DFT results

Task: estimate the r2SCAN meta-GGA result for Al<sub>4</sub>NP<sub>2</sub>Sb (Pm, #6) (lattice parameters set to Ga<sub>4</sub>NP<sub>2</sub>Sb values).
Answer: mean distance to the nearest neighbour 2.193 Å and mean distance from the Al site to its first shell of neighbours 2.221 Å

Task: estimate the r2SCAN meta-GGA result for Ca<sub>2</sub>PdAu<sub>3</sub>Cd<sub>2</sub> (P3m1, #156) (lattice parameters set to Ca<sub>2</sub>PdAu<sub>3</sub>In<sub>2</sub> values).
Answer: density of states within about 0.2 eV of the Fermi level 0.354 states/eV per atom

Q: What does HSE06 hybrid DFT give for Y<sub>4</sub>Al<sub>5</sub>Zn (Amm2, #38) (uniaxial strain ε = -0.5% along [100])?
A: The density of states within about 0.2 eV of the Fermi level is 0.608 states/eV per atom, the energy relative to the unstrained cell is 0.247 meV/atom and the uniaxial stress, positive in tension is -0.645 GPa.

Q: What does r²SCAN+rVV10 give for Ag3CoCu6Al2 (Cm) (on the lattice of Ru3CoCu6Al2)?
A: The theoretical band gap is 0.00 eV.

Task: estimate the DFT (PBEsol) result for Hf3Ge2 (P4/mbm) (+2.25% shear strain between [001] and [110]).
Answer: density of states within about 0.2 eV of the Fermi level 0.691 states/eV per atom, energy relative to the unstrained cell 3.255 meV/atom and shear stress 2.509 GPa

Q: What does LAK give for 3R-MoSe<sub>2</sub>?
A: The hole mass (harmonic mean over directions) is 0.946 m_e.
When MoSe2 (phase not stated) is measured, the hole mass is 0.75 m_e (monolayer, spin-resolved, heavier of two spin-split valence bands).

Q: What does DFT (PBEsol) give for RuCo2CuAl4 (I4/mmm) (-0.75% biaxial strain in the (001) plane)?
A: The density of states within about 0.2 eV of the Fermi level is 0.332 states/eV per atom, the energy relative to the unstrained cell is 0.963 meV/atom and the mean in-plane stress, positive in tension is -1.778 GPa.

Task: estimate the rev-vdW-DF2 result for TaHf<sub>2</sub>S<sub>3</sub>Se<sub>3</sub> (Cm, #8).
Answer: density of states within about 0.2 eV of the Fermi level 0.319 states/eV per atom

Task: estimate the DFT (PBEsol) result for Rb<sub>4</sub>NaLiB<sub>2</sub>P<sub>4</sub> (Cm, #8).
Answer: volume 27.2 Å³ per atom

Task: estimate the WC result for wurtzite MgSe (P6<sub>3</sub>mc, #186) (-2.25% uniaxial deformation along [11-20], cell otherwise fixed).
Answer: theoretical smallest direct gap 2.668 eV
As measured, unstrained MgSe (zincblende, F-43m) has a band gap of 4.0 eV.

Task: estimate the optB88-vdW result for Ti<sub>4</sub>VSn<sub>3</sub> (I4/mmm, #139).
Answer: net moment 0.03 μB per atom

Task: estimate the DFT (PBEsol) result for MgCd<sub>3</sub>Ti<sub>4</sub>Bi<sub>4</sub> (Amm2, #38) (remark: doubtful).
Answer: density of states within about 0.4 eV of the Fermi level 0.650 states/eV per atom

Task: estimate the DFT (PBEsol) result for Mo<sub>4</sub>Cr (I4/m, #87).
Answer: volume 14.6 Å³ per atom

Task: estimate the DFT (PBEsol) result for Ag7Cu3 (C2/m) (at 8 GPa).
Answer: density of states within about 0.2 eV of the Fermi level 0.252 states/eV per atom

Task: estimate the r²SCAN+D3(BJ)-ATM result for sodium calcium hafnium telluride (Na2CaHfTe4) (P2/m) (-1% biaxial strain in the (010) plane).
Answer: energy relative to the unstrained cell 1.332 meV/atom and mean in-plane stress, positive in tension -0.723 GPa

Task: estimate the MACE-MPA-0 (machine-learned potential) result for Ge5Si7C4 (Pm).
Answer: shear modulus (Hill average) 49.27 GPa, Young's modulus (Hill average) 130.0 GPa, Poisson's ratio (Hill average) 0.319, Vickers hardness (empirical estimate) 7.440 GPa, longitudinal speed of sound in a polycrystal 6.779 km/s and transverse speed of sound in a polycrystal 3.496 km/s

Task: estimate the PET-OMAD-S (machine-learned potential) result for BaIn4P2 (C2/m) (remark: without LO-TO splitting).
Answer: top optical phonon 254 cm⁻¹

Task: estimate the PET-OMAD-S (machine-learned potential) result for Nb<sub>3</sub>WS<sub>6</sub> (R3, #146).
Answer: volume 17.1 Å³ per atom

Task: estimate the DD-RSH-CAM result for C17H15NO4 (P1) (at 1.5 GPa).
Answer: theoretical smallest direct gap 4.936 eV

Task: estimate the OFR2 result for rhombohedral LaGaO<sub>3</sub> (applied [0001]–[1-100] shear of +3.6%).
Answer: theoretical band gap 3.65 eV
As measured, unstrained LaGaO3 (Pnma) has a band gap of 4.4 eV.

Q: What does HSE06 hybrid DFT give for Ag3AuCd2Ge2S4Se4 (C2)?
A: The theoretical smallest direct gap is 1.465 eV.

Q: What does DFT (PBEsol) give for Mg3InN3 (P63/mmc)?
A: The theoretical smallest direct gap is 0.182 eV.

Q: What does r2SCAN meta-GGA give for NbS (P-6m2, #187)?
A: The lattice constant a is 3.298 Å, the lattice constant c is 3.313 Å, the density is 6.649 g/cm³ and the mean distance to the nearest neighbour is 2.524 Å.
In the lab, NbS (P-6m2) shows a = 3.32, c = 3.23 Å (WC type, S-poor, in equilibrium with Nb, X-ray powder diffraction).

Q: What does DFT (PBEsol) give for CaB2O4 (I4/m)?
A: The mean electron mass is 1.31 electron masses.

Q: What does DFT-LDA give for PbO (Fm-3m, #225) (lattice parameters set to BaO values)?
A: The shear modulus (Hill average) is 24.77 GPa, the Young's modulus (Hill average) is 62.07 GPa, the elastic constant C11 is 60.99 GPa, the elastic constant C12 is 32.27 GPa, the elastic constant C44 is 35.69 GPa and the Poisson's ratio (Hill average) is 0.253.

Q: What does r2SCAN meta-GGA give for Cs5AuO2Se (P4/mmm)?
A: The lattice constant a is 5.910 Å, the lattice constant c is 9.726 Å, the density is 4.753 g/cm³ and the mean distance to the nearest neighbour is 2.740 Å.

Q: What does PBEsol+DMFT give for Zr<sub>3</sub>Ru (Pm-3n, #223) (remark: doubtful: differences from other cells or methods may come from unequal k-meshes, smearings or other settings)?
A: The largest lasting moment of a d shell in the paramagnet is 0.109 μB, the largest instantaneous moment of a d shell is 1.553 μB and the mass enhancement of the quasiparticles is 1.035.

Q: What does rigid-ion Morse (force field) give for kyanite (Al<sub>2</sub>SiO<sub>5</sub>) (uniaxial strain ε = +1.5% along [010])?
A: The energy relative to the unstrained cell is 1.894 meV/atom and the uniaxial stress, positive in tension is 4.435 GPa.

Q: What does r2SCAN meta-GGA give for La2TaPt4Si3 (P-4m2)?
A: The volume is 19.0 Å³ per atom.

Q: What does DFT (PBEsol) give for rock-salt CoO (Fm-3m, #225) ((110) in-plane biaxial strain of +0.8%) (remark: not the ground state)?
A: The density is 6.946 g/cm³, the mean distance to the nearest neighbour is 2.067 Å, the shortest distance from Co to its first shell of neighbours is 2.067 Å, the longest distance from Co to its first shell of neighbours is 2.096 Å and the strain normal to the (110) plane is -1.988 %.
When unstrained CoO (Fm-3m) is measured, the density is 6.438 g/cm³ (298 K).

Q: What does MACE-MPA-0 (machine-learned potential) give for InHBr<sub>2</sub> (I4/mcm, #140)?
A: The volume is 29.3 Å³ per atom.

Q: What does MACE-MPA-0 (machine-learned potential) give for Hf<sub>5</sub>RhCo<sub>4</sub> (P4/mmm, #123)?
A: The volume is 16.0 Å³ per atom.